DFT (PBE) run on BeZnSe2 (R3m), +1.5% (0001) biaxial strain, out-of-plane dimension fixed finished: direction-averaged hole mass mh (harmonic mean) = 0.337 m0
DFT (PBEsol) run on barium fluoride (Fm-3m), at the lattice parameters of PbF2 finished: direction-averaged hole mass mh (harmonic mean) = 2.823 m0
DFT (PBE) run on alpha-germanium telluride finished: direction-averaged hole mass mh (harmonic mean) = 0.231 m0 [experiment: hole mass = 0.3 m_e (2e+20 carriers per cm³, density-of-states)]
DFT (PBEsol) run on half-Heusler HfPdSn (F-43m) finished: direction-averaged hole mass mh (harmonic mean) = 0.505 m0
r2SCAN meta-GGA run on MgCdTe2 (P-4m2) finished: direction-averaged hole mass mh (harmonic mean) = 0.338 m0, alloy formation enthalpy from the F-43m parent compounds CdTe and MgTe = 1.838 meV atom⁻¹
DFT (PBE) run on cubic lithium iodide, +1.5% (001) biaxial strain, out-of-plane dimension fixed finished: direction-averaged hole mass mh (harmonic mean) = 0.826 m0
r2SCAN meta-GGA run on calcium fluoride (Fm-3m) finished: direction-averaged hole mass mh (harmonic mean) = 1.983 m0
DFT (PBEsol) run on fluorite CdF2 (Fm-3m), at 6 GPa finished: direction-averaged hole mass mh (harmonic mean) = 2.789 m0
GLLB-SC run on cristobalite-type boron phosphate, (100) plane strained biaxially by +1% (remark: doubtful) finished: direction-averaged hole mass mh (harmonic mean) = 4.787 m0
DFT (PBE) run on GaBP2 (P-4m2) finished: direction-averaged hole mass mh (harmonic mean) = 0.243 m0
r2SCAN meta-GGA run on CaMg2As2 (P-3m1) finished: direction-averaged hole mass mh (harmonic mean) = 0.285 m0
DFT (PBEsol) run on Zn2STe (P-4m2) finished: direction-averaged hole mass mh (harmonic mean) = 0.228 m0, arithmetic mean of the Voigt and Reuss shear moduli = 27.74 GPa, E_VRH = 72.50 GPa, elastic stiffness c11 = 109.1 GPa, elastic stiffness c12 = 29.51 GPa
PBE+D4 run on sodium indate (R-3m), -2.25% strain applied along the [0001] axis (remark: doubtful) finished: direction-averaged hole mass mh (harmonic mean) = 1.573 m0
DFT (PBEsol) run on CdZn2SSe2 (I-4m2), on the lattice of MgZn2SSe2 finished: direction-averaged hole mass mh (harmonic mean) = 0.238 m0
DFT (PBEsol) run on InBN2 (P-4m2) finished: direction-averaged hole mass mh (harmonic mean) = 0.294 m0, arithmetic mean of the Voigt and Reuss shear moduli = 114.0 GPa, E_VRH = 291.6 GPa, maximum zone-centre phonon frequency ω_max of the modelled cell = 881.1 cm^-1, Poisson's ratio νH in the Hill approximation = 0.279, speed of sound (longitudinal, polycrystalline) = 7.599 km s⁻¹
DFT (PBEsol) run on pyrite FeS2 (Pa-3) (remark: doubtful: the gap is so narrow that the bands may be inverted) finished: direction-averaged hole mass mh (harmonic mean) = 1.671 m0
DFT (PBEsol) run on calcite CaCO3 (R-3c), +1.5% uniaxial strain along [0001] finished: direction-averaged hole mass mh (harmonic mean) = 2.453 m0, E_strained − E_unstrained = 0.318 meV atom⁻¹, longitudinal stress in uniaxial tension (+) or compression (−) = 0.815 GPa
GLLB-SC run on ZrPtGe (F-43m) finished: direction-averaged hole mass mh (harmonic mean) = 0.369 m0
DFT-LDA run on Li8Te3O (Pm-3m) finished: direction-averaged hole mass mh (harmonic mean) = 0.608 m0
DFT (PBEsol) run on GaAl2N3 (I4/mmm), +3% strain applied along the [100] axis (remark: doubtful) finished: direction-averaged hole mass mh (harmonic mean) = 0.557 m0
TPSS run on MgZn2Se3 (I-4m2) finished: direction-averaged hole mass mh (harmonic mean) = 0.338 m0
PBEsol+U run on wurtzite ZnO (P63mc), +1.6% biaxial strain in the (0001) plane finished: direction-averaged hole mass mh (harmonic mean) = 0.485 m0 [experiment: unstrained ZnO (wurtzite, P63mc): hole mass = 0.59 m_e]
GLLB-SC run on TiSiC2 (P3m1) finished: direction-averaged hole mass mh (harmonic mean) = 0.531 m0
DFT (PBEsol) run on zinc-blende GaP (F-43m) finished: direction-averaged hole mass mh (harmonic mean) = 0.206 m0, arithmetic mean of the Voigt and Reuss shear moduli = 53.01 GPa, E_VRH = 131.6 GPa, elastic stiffness c11 = 134.2 GPa, elastic stiffness c12 = 59.99 GPa [experiment: hole mass = 0.5 m_e (mean value), shear modulus = 55.3 GPa (isotropic average of measured elastic constants), Young's modulus = 142 GPa, C11 = 140.5 GPa (quoted from Yogurtcu et al. 1981), C12 = 62.03 GPa]